{"formula": "ordered Sn0.5Ge0.5", "sg": "F-43m, #216", "case": "at 4.5 GPa", "xc": "PET-OMat-S (machine-learned potential)", "V/N [Å³ per atom]": 27.7}
{"formula": "VN", "sg": "P63/mmc", "case": "+0.5% biaxial strain in the (0001) plane", "experimental value": "unstrained VN (Fm-3m): volume 8.79 Å³/atom (diffraction)", "xc": "PET-OMat-S (machine-learned potential)", "V/N [Å³ per atom]": 8.7}